Q: What does LDA give for InGa2N3 (space group P3m1)?
A: The lattice constant a is 3.260 Å, the lattice constant c is 16.09 Å, the density is 6.645 g/cm³ and the mean distance to the nearest neighbour is 1.964 Å.

Q: What does GGA-PBEsol give for MnGa4 (space group Im-3m)?
A: The lattice constant a is 5.518 Å, the density is 6.597 g/cm³ and the mean distance to the nearest neighbour is 2.390 Å.
Experimentally, it has a = 5.596 Å (cubic PtHg4 type, 300 K, powder X-ray diffraction).

Q: What does GGA-PBE give for HgZnGa4S8 (space group C2) (at 6 GPa)?
A: The lattice constant a is 11.79 Å, the lattice constant b is 5.121 Å, the lattice constant c is 10.23 Å, the density is 4.777 g/cm³, the mean distance to the nearest neighbour is 2.299 Å and the shortest distance from S to its first shell of neighbours is 2.277 Å.

Task: estimate the GGA-PBE result for HfZrNbN3 (space group P2_1/m).
Answer: lattice constant a 5.584 Å, lattice constant b 3.181 Å, lattice constant c 7.798 Å, density 9.700 g/cm³, mean distance to the nearest neighbour 2.219 Å and β of the conventional cell 90.28 °

Q: What does GGA-PBEsol give for AgIn5Te8 (space group C2) (at 3 gigapascals)?
A: The lattice constant a is 8.535 Å, the lattice constant b is 12.02 Å, the lattice constant c is 8.553 Å, the density is 6.444 g/cm³, the mean distance to the nearest neighbour is 2.740 Å and the shortest distance from In to its first shell of neighbours is 2.734 Å.

Q: What does GGA-PBEsol give for ZrW2MoN4 (space group P2/m) (-3% biaxial strain parallel to (001))?
A: The lattice constant a is 4.830 Å, the lattice constant b is 2.797 Å, the lattice constant c is 5.864 Å, the density is 12.81 g/cm³, the mean distance to the nearest neighbour is 2.152 Å and the shortest distance from Zr to its first shell of neighbours is 2.215 Å.

Q: What does GGA-PBE give for SiC (space group P3m1)?
A: The lattice constant a is 2.988 Å, the lattice constant c is 16.61 Å, the density is 3.109 g/cm³, the mean distance to the nearest neighbour is 1.847 Å and the shortest distance from Si to another atom is 1.839 Å.
When SiC (α (hexagonal), P63mc) is measured, the density is 3.21 g/cm³.

Task: estimate the GGA-PBE result for GeSi2O6 (space group C222) (+3% [010] uniaxial strain).
Answer: lattice constant a 5.152 Å, lattice constant b 9.377 Å, lattice constant c 5.605 Å, density 2.757 g/cm³, mean distance to the nearest neighbour 1.640 Å and shortest distance from Ge to its first shell of neighbours 1.749 Å

Q: What does GGA-PBEsol give for PdPtGeSi (space group Pm)?
A: The lattice constant a is 5.687 Å, the lattice constant b is 3.575 Å, the lattice constant c is 6.049 Å, the density is 10.86 g/cm³, the mean distance to the nearest neighbour is 2.458 Å and the β of the conventional cell is 90.13 °.

Q: What does GGA-PBE give for stannite CuZn2InSe4 (at 2 gigapascals)?
A: The lattice constant a is 5.737 Å, the lattice constant c is 11.50 Å, the density is 5.483 g/cm³, the mean distance to the nearest neighbour is 2.448 Å, the shortest distance from Se to its first shell of neighbours is 2.406 Å and the longest distance from Se to its first shell of neighbours is 2.613 Å.

Task: estimate the GGA-PBEsol result for BaSrTi2O6 (space group Amm2) (-2.4% biaxial strain parallel to (001)).
Answer: lattice constant a 7.650 Å, lattice constant b 5.445 Å, lattice constant c 5.681 Å, density 5.848 g/cm³, mean distance to the nearest neighbour 2.045 Å and shortest distance from O to its first shell of neighbours 1.873 Å

Q: What does GGA-PBEsol give for Zr3CN2 (space group P-3m1) (+1% biaxial strain parallel to (0001))?
A: The lattice constant a is 3.287 Å, the lattice constant c is 7.890 Å, the density is 7.056 g/cm³, the mean distance to the nearest neighbour is 2.294 Å, the shortest distance from Zr to its first shell of neighbours is 2.284 Å and the longest distance from Zr to its first shell of neighbours is 2.340 Å.

Q: What does PBE+U give for K3VO3 (space group P2_13)?
A: The lattice constant a is 8.619 Å.

Q: What does r²SCAN+D3(BJ) give for Ta2W2Se7Te (space group P1) (+0.8% [001] uniaxial strain) (remark: doubtful: the cells may differ in a second way, such as a distortion that only some of them made, so their differences needn't come from the stated change)?
A: The lattice constant a is 3.397 Å, the lattice constant b is 5.927 Å, the lattice constant c is 13.56 Å, the mean distance to the nearest neighbour is 2.565 Å, the shortest distance from Se to its first shell of neighbours is 2.536 Å and the longest distance from Se to its first shell of neighbours is 2.603 Å.

Task: estimate the PBE+D3(BJ) result for WSTe (space group P-3m1) (-2.25% biaxial strain parallel to (0001)).
Answer: lattice constant a 3.246 Å, lattice constant c 13.10 Å, density 9.544 g/cm³, mean distance to the nearest neighbour 2.509 Å, shortest distance from W to its first shell of neighbours 2.410 Å and longest distance from W to its first shell of neighbours 2.708 Å

Q: What does GGA-PBEsol give for FePtNi2 (space group Pmmm)?
A: The lattice constant a is 2.601 Å, the lattice constant b is 3.517 Å, the lattice constant c is 5.222 Å, the density is 12.80 g/cm³ and the mean distance to the nearest neighbour is 2.497 Å.